HgLiTe in Pnma, No. 62 by DFT (PBE) -> computed band gap 0.00 eV
Zn2HfSnO6 in R3, No. 146 by AM05 -> computed band gap 2.70 eV
Li2LuCl5 in I4/m, (100) surface, 12.1 Å film by HSE06@PBE -> computed band gap 4.99 eV
As2Se3 in C2/m, No. 12, sheet, 2 layers by HSE06@PBE -> computed band gap 1.23 eV [lab value: bulk As2Se3 (amorphous): optical gap = 1.7 eV (optical absorption edge)]
WMoS2Se2 in Pm, No. 6, sheet, 2 layers by HSE06@PBE -> computed band gap 1.35 eV [lab value: WMoS2Se2 (alloy, P63/mmc): optical gap = 1.74 eV (nanostructure, UV-Vis absorbance)]
Na4SnS4 in P-421c, No. 114 by HSE06@PBE -> computed band gap 3.04 eV [lab value: Na4SnS4 (tetragonal, second modification): band gap = 3.25 eV]
BeAgGaS3 in P-1, No. 2, (100) facet, 9.7 Å film by DFT (LDA) -> computed band gap 0.60 eV
K2Ag4S3 in C2/m, No. 12 by DFT (r2SCAN) -> computed band gap 0.37 eV
Sn2GeSi3N8 in Pm, No. 6 by DFT (PBE) -> computed band gap 1.83 eV
BaBiO2Cl in Cmcm, No. 63 by PBEsol+D3(BJ) -> computed band gap 3.29 eV [lab value: band gap = 3.71 eV (powder, UV-vis diffuse reflectance)]
ordered GaTe0.5S0.5, sheet by HSE06@PBE -> computed band gap 1.63 eV
SiO2 in I-4, No. 82 by PBE0@PBE -> computed band gap 8.22 eV [lab value: SiO2 (amorphous, fused silica): band gap = 9.0 eV (298 K)]
WGeSi in I4mm, (110) surface, 9.2 Å film by rev-vdW-DF2 -> computed band gap 0.00 eV
ordered InP0.6As0.4 in R3m, No. 160, (11-20) facet, 6.3 Å film by PBEsol+D3(BJ) -> computed band gap 0.50 eV [lab value: InP0.6As0.4 (alloy, F-43m): band gap = 0.93 eV (film, 4 K, photoluminescence)]
AlTaN2O in Cc, No. 9, (010) facet, 6.1 Å film by vdW-DF-cx -> computed band gap 1.34 eV
beta-GaN by hybrid DFT (HSE06) -> computed band gap 3.05 eV [lab value: band gap = 3.24 eV (zincblende, 300 K, direct)]
tetragonal perovskite PbTiO3 by PBE0 -> computed band gap 3.96 eV
rutile-type ZrO2, (100) facet, 7.4 Å film by HSE06@PBE -> computed band gap 5.45 eV [lab value: bulk ZrO2 (phase not stated): band gap = 5.8 eV (indirect)]
R-MnO2, (001) facet, 4.6 Å film by PW91 (remark: not the ground state) -> computed band gap 0.63 eV [lab value: bulk MnO2 (β): band gap = 0.26 eV (thermal gap from intrinsic conduction, intrinsic conductivity vs temperature)]
CoFe2O4 in Fd-3m, No. 227 by PBE+U -> computed band gap 0.78 eV
RbScO2 in R-3m, (11-20) surface, 8.0 Å film by DFT (PBE) -> computed band gap 2.22 eV
cotunnite-type CaF2, (010) facet, 5.3 Å film by HSE06@PBE -> computed band gap 9.00 eV [lab value: bulk CaF2 (Fm-3m): band gap = 12.0 eV (298 K)]
TiIn in P4/mmm, No. 123, (110) facet, 8.4 Å film by DFT (PBE) -> computed band gap 0.00 eV
NaCl-type BaS by HSE06@PBE -> computed band gap 3.11 eV [lab value: band gap = 4.0 eV]
w-BN, (10-10) facet, 8.8 Å film by HSEsol -> computed band gap 5.13 eV [lab value: bulk BN (phase not stated): band gap = 6.0 eV]
Na2S, (111) film, about 11 Å thick, with K for the outermost Na by BLYP (remark: doubtful) -> computed band gap 2.25 eV
Pb2SnSe2Te in Imm2, (100) surface, 4.4 Å film by hybrid DFT (HSE06) -> computed band gap 1.56 eV
Ga3PAs2 in P3m1, No. 156, (11-20) facet, 7.9 Å film by PBE0@PBE -> computed band gap 2.35 eV
ordered Ga0.5Al0.5N in P3m1, No. 156, (11-20) facet, 4.8 Å film by DFT (LDA) -> computed band gap 1.50 eV
W2MoS6 in Cm by PBE+D3(BJ) -> computed band gap 0.87 eV
CsGaSe3 in P21/c, No. 14 by DFT (PBEsol) -> computed band gap 1.61 eV [lab value: optical gap = 2.17 eV (at an unstated temperature, by diffuse reflectance, on a powder)]
Cd2Zn2SeS3 in Fmm2, No. 42 by HSE06@PBE -> computed band gap 2.23 eV